Calculated properties

crystal; symmetry; experimental value; functional; result
AgLuO2; R-3m; a = 3.409, c = 18.588 Å (powder XRD); DFT-PBE; "density 9.176 g/cm³; mean distance to the nearest neighbour 2.346 Å; lattice constant a 3.410 Å; lattice constant c 16.97 Å; mean distance from the Ag site to its 6 nearest neighbours 2.620 Å"
Ta1 W1; Cmmm, orthorhombic; -; DFT-PBE; "density 17.79 g/cm³; mean distance to the nearest neighbour 2.790 Å; lattice constant a 3.240 Å; lattice constant b 4.625 Å; lattice constant c 4.544 Å; mean distance from the Ta site to its 8 nearest neighbours 2.807 Å"
K; Fm-3m, cubic; K (bcc, Im-3m): density 0.86 g/cm³; DFT-PBEsol; "density 0.915 g/cm³; mean distance to the nearest neighbour 4.646 Å; lattice constant a 6.571 Å; shortest distance from K to another atom 4.646 Å"
O4 Si1 Zr1; F-43m, cubic; O4 Si1 Zr1 (zircon, I41/amd): density 4.65 g/cm³ (specific gravity); DFT-PBEsol; "density 2.167 g/cm³; mean distance to the nearest neighbour 1.682 Å; lattice constant a 8.252 Å; mean distance from the Zr site to its 4 nearest neighbours 1.944 Å"
Bi1 F6 Hg1 Tl2; Fm-3m, cubic; -; DFT-PBEsol; "density 7.536 g/cm³; mean distance to the nearest neighbour 2.474 Å; lattice constant a 9.367 Å; mean distance from the Tl site to its 12 nearest neighbours 3.313 Å"
Au1 Hf1 Pd4 Zn2; R-3m, rhombohedral; -; DFT-PBE; "density 12.00 g/cm³; mean distance to the nearest neighbour 2.705 Å; lattice constant a 4.491 Å; lattice constant c 22.14 Å; mean distance from the Hf site to its 8 nearest neighbours 2.720 Å"
Al3 C3 Ti1; P6_3/mmc, hexagonal; -; DFT (r2SCAN); "density 3.583 g/cm³; mean distance to the nearest neighbour 2.030 Å; lattice constant a 3.294 Å; lattice constant c 16.26 Å; mean distance from the Ti site to its 6 nearest neighbours 2.341 Å"
Mo1 Nb1 O5; I4mm, tetragonal; -; DFT-PBE; "density 3.452 g/cm³; mean distance to the nearest neighbour 1.876 Å; lattice constant a 5.256 Å; lattice constant c 9.364 Å; mean distance from the Nb site to its 5 nearest neighbours 1.938 Å"